Calculated properties

MgGeN₂ in P3m1 by HSE06@PBE → calculated band-gap energy 1.39 eV [experiment: MgGeN2 (Pna21): band gap = 4.28 eV (film, optical transmittance)]
CoPtSi₄ in C2/m by PET-OMat-S (machine-learned potential) → volume per atom 14.5 Å3/atom
Sb₂Te₃ in R-3m, sheet, 2 layers by HSE06 → ionization potential 4.83 eV
AgGaO₂ in P3m1 by PBEsol → volume per atom 13.2 Å3/atom [experiment: AgGaO2 (Pna21): volume = 13.59 Å³/atom (293 K, diffraction)]
ZnO in P3m1, neutral Zn monovacancy (VZn), 36-atom cell by LDA (remark: doubtful: the moment doesn't fit the electron count, so bands are partly filled on this k-mesh) → total spin moment per cell 1.068 μB, highest spin moment of any atom 0.122 μB
ordered In₀.₇₅Al₀.₂₅P₀.₇₅Sb₀.₂₅ in R3m, neutral Sb monovacancy (VSb), 32-atom cell by r²SCAN (remark: doubtful: the moment doesn't fit the electron count, so bands are partly filled on this k-mesh) → total spin moment per cell 0.779 μB, highest spin moment of any atom 0.087 μB
Fe₂CoPt (001) in Cmcm, 4.1 Å film by WC → work function 4.75 eV
Au₃Ag₃Sn₂ in Amm2 by PBE+D3 → DOS near E_F (about ±0.4 eV) 0.309 states/eV per atom
ordered Cd₀.₅Zn₀.₅S₀.₅Se₀.₅ in Pmm2, neutral Cd interstitial (Cdᵢ), 32-atom cell by PBE → maximum change in position of a host atom 0.301 Å
rock salt ZrN (001), 9.1 Å film by PW91 → calculated band-gap energy 0.00 eV [experiment: bulk ZrN (Fm-3m): band gap = 0 eV (a metal, no gap)]
C40 CrSi₂ in P6₂22 by SevenNet-0 (machine-learned potential) → heat of formation -0.41 eV per atom [experiment: formation enthalpy = -19.14 kcal/mol (298 K)]
ordered WGe₀.₅Si₁.₅ in Amm2 by PW91 (remark: doubtful) → DOS near E_F (about ±0.2 eV) 0.138 states/eV per atom
HfNbN₂ (11-20) in P-3m1, 6.0 Å film by LDA → surface formation energy 2.98 J/m²
Pt2HgSe3 in P-3m1 by LDA → DOS near E_F (about ±0.4 eV) 0.172 states/eV per atom
beta-SbO₂ (001) in C2/c, 6.5 Å film by PBE+D3(BJ) → work function 4.84 eV
Pt, (111) film, about 12 Å thick, with Al for the outermost Pt by PBE → mean nearest-neighbor separation 2.650 Å, separation of the outermost nuclei along the surface normal 8.916 Å, shortest interatomic distance between a substituted site and the remainder of the film 2.611 Å
Zr₃TeS₅, sheet by PBEsol → ionization potential 5.83 eV
PbSnSSe in R3m by PBEsol → volume per atom 25.9 Å3/atom
ordered PbTe₀.₂₅S₀.₇₅ in Pm-3m by PBEsol → volume per atom 27.9 Å3/atom
ordered In₀.₇₅Ga₀.₂₅Se in Pm by MACE-MPA-0+D3(BJ) (machine-learned potential) → min. optical phonon freq. at Γ (imag. as negative) 45.90 cm-1
AlGa₃BAs₅ in R3m by PBE (remark: doubtful: the k-mesh, or the interpolation on it, may be too coarse) → lattice constant a 4.006 Å, lattice parameter c 47.66 Å
Ti₄C₃N in Pm-3m, S atom occupying a C lattice site (SC), 1 in 12 by PBEsol → DOS near E_F (about ±0.4 eV) 0.279 states/eV per atom
FeCo₅ in P-6m2, Ni atom occupying a Co lattice site (NiCo) (site 3 of 3), 5% Ni by PBEsol → lattice constant a 2.455 Å, lattice parameter c 12.05 Å, average bond length at the dopant site (12 nearest neighbors) 2.448 Å, volumetric strain based on volume per atom -0.017 %
HfSnO4 in I41md, (110) surface, 9.6 Å film by PBEsol → ionization potential 7.88 eV